Simulation summary

KBaF3 (Pm-3m); r2SCAN; formation energy per atom -3.43 eV per atom
LiFe2Cl6 (Fdd2); r2SCAN+rVV10; formation energy per atom -1.39 eV per atom
Gd2PtAs2 (P63/mmc); r2SCAN; formation energy per atom -1.49 eV per atom
V3W2Os3 (R-3m); r2SCAN; formation energy per atom -0.17 eV per atom
OsAsSe (P213); PBE; formation energy per atom 0.02 eV per atom
calcium carbodiimide (Cmc21); r2SCAN; formation energy per atom -0.73 eV per atom; vs measured: CaCN2 (R-3m): formation enthalpy -83.8 kcal/mol (298 K)
Cu6ScO8 (Fm-3m); r2SCAN; formation energy per atom -1.24 eV per atom
Cu2B2CS2 (I4/m), no spin; PBE; formation energy per atom -0.06 eV per atom
strontium disilicide (P-3m1), no spin; r2SCAN; formation energy per atom -0.42 eV per atom; vs measured: SrSi2 (I41/amd): formation enthalpy -120.9 kJ/mol (298 K, Knudsen effusion mass spectrometry and weight loss)
Mo3S3Br (R-3); r2SCAN; formation energy per atom -0.81 eV per atom
Lu2Mn3RuSi4 (C2/m); r2SCAN; formation energy per atom -0.68 eV per atom
NaMn2O4 (Pmma); r2SCAN+U; formation energy per atom -1.97 eV per atom